| Formula | Space group | measured | Theory | Result |
|---|---|---|---|---|
| FeLi7O5F | P1 | - | HSE06 | calculated Eg (direct) 2.28 eV |
| double perovskite TiMgLa2O6 | - | - | HSE06 | calculated Eg (direct) 4.94 eV; calculated E_gap with SO coupling 4.93 eV |
| barium zinc vanadium fluoride (BaZnVF7) | P2_1/c | - | HSE06 | calculated Eg (direct) 3.62 eV |
| CH6Cl6N3Sb | P21/c | - | r2SCAN+rVV10 | calculated Eg (direct) 2.07 eV; calculated E_gap with SO coupling 2.05 eV |
| sodium iron vanadium oxide (NaFeV2O7) | C2 | - | r2SCAN+U | calculated Eg (direct) 2.82 eV |
| barium cerium uranium oxide (Ba2CeUO6) | I4/m | - | HSE06 | calculated Eg (direct) 2.91 eV |
| double perovskite CuSr2TeO6 | - | - | HSE06 | calculated Eg (direct) 3.67 eV; calculated E_gap with SO coupling 3.52 eV |
| indium chromium selenide (InCr5Se8) | C2/m | - | r2SCAN | calculated Eg (direct) 0.62 eV |
| Li2BrCl | P-4m2 | - | HSE06 | calculated Eg (direct) 6.44 eV; calculated E_gap with SO coupling 6.28 eV; calculated direct gap Eg,dir with spin-orbit coupling included 6.28 eV |
| SrMgSe2 | R-3m | - | r2SCAN+rVV10 | calculated Eg (direct) 3.04 eV |
| C11H13N2O5PZn | P2_1 | - | HSE06 | calculated Eg (direct) 4.27 eV; calculated E_gap with SO coupling 4.24 eV |
| K2PS5 | P-1 | - | HSE06 | calculated Eg (direct) 3.07 eV; calculated E_gap with SO coupling 3.07 eV |
| potassium sodium plutonium oxide (KNa2Pu2O7) | Cmcm | - | HSE06 | calculated Eg (direct) 2.20 eV |
| Hg2In2ThI6 | C2/m | - | r2SCAN+rVV10 | calculated Eg (direct) 2.19 eV; calculated E_gap with SO coupling 2.09 eV |
| C10H8Br2CdI2N2 | P21/c | - | HSE06 | calculated Eg (direct) 3.86 eV; calculated E_gap with SO coupling 3.54 eV; calculated direct gap Eg,dir with spin-orbit coupling included 3.76 eV |
| Al2GeSe4 | Cccm | - | HSE06 | calculated Eg (direct) 2.21 eV; calculated E_gap with SO coupling 2.15 eV |
| zinc ruthenium chloride (ZnRuCl6) | C2/m | - | HSE06 | calculated Eg (direct) 2.12 eV |
| C32H36N8O2Tl2 | P-1 | - | HSE06 | calculated Eg (direct) 5.41 eV; calculated E_gap with SO coupling 5.38 eV; calculated direct gap Eg,dir with spin-orbit coupling included 5.38 eV |
| cobalt tin telluride (Co2Sn3Te3) | R-3 | - | HSE06 | calculated Eg (direct) 1.09 eV; calculated E_gap with SO coupling 1.04 eV; calculated direct gap Eg,dir with spin-orbit coupling included 1.04 eV |
| ZnCu2Sr2O2S2 | I4/mmm | band gap 2.7 eV | HSE06 | calculated Eg (direct) 2.42 eV; calculated E_gap with SO coupling 2.28 eV |
| thallium oxide (Tl2O) | R-3m | - | HSE06 | calculated Eg (direct) 1.25 eV; calculated E_gap with SO coupling 0.90 eV; calculated direct gap Eg,dir with spin-orbit coupling included 1.14 eV |
| K3La2ScS6 | C2/m | - | r2SCAN+rVV10 | calculated Eg (direct) 2.86 eV |
| Ag3NbBr2Cl6 | C2/m | - | HSE06 | calculated Eg (direct) 1.57 eV; calculated E_gap with SO coupling 1.54 eV |
| silver mercury aluminum sulfide (AgHg2AlS4) | I-42m | - | HSE06 | calculated Eg (direct) 1.57 eV; calculated E_gap with SO coupling 1.54 eV; calculated direct gap Eg,dir with spin-orbit coupling included 1.57 eV |
| thallium zirconium fluoride (TlZrF5) | P2_1/c | - | HSE06 | calculated Eg (direct) 5.99 eV; calculated E_gap with SO coupling 5.68 eV; calculated direct gap Eg,dir with spin-orbit coupling included 5.75 eV |
| strontium chromium tin oxide (SrCr2SnO6) | R3 | - | HSE06 | calculated Eg (direct) 3.90 eV; calculated E_gap with SO coupling 3.57 eV |
| C2H4N4O3S | P2_1/c | - | HSE06 | calculated Eg (direct) 4.38 eV; calculated E_gap with SO coupling 4.38 eV |
| YP3O9 | C222_1 | - | HSE06 | calculated Eg (direct) 7.61 eV; calculated E_gap with SO coupling 7.61 eV |
| RbAg3HfS4 | P-43m | - | HSE06 | calculated Eg (direct) 3.17 eV; calculated E_gap with SO coupling 2.34 eV; calculated direct gap Eg,dir with spin-orbit coupling included 3.10 eV |
| Ga3SnB4O12 | R32 | - | HSE06 | calculated Eg (direct) 1.34 eV; calculated E_gap with SO coupling 0.87 eV |
| C8H11Cl2O2PPd | P-1 | - | HSE06 | calculated Eg (direct) 3.85 eV; calculated E_gap with SO coupling 3.81 eV |
| Sr3TeO6 | R-3 | - | HSE06 | calculated Eg (direct) 5.53 eV; calculated E_gap with SO coupling 5.16 eV; calculated direct gap Eg,dir with spin-orbit coupling included 5.53 eV |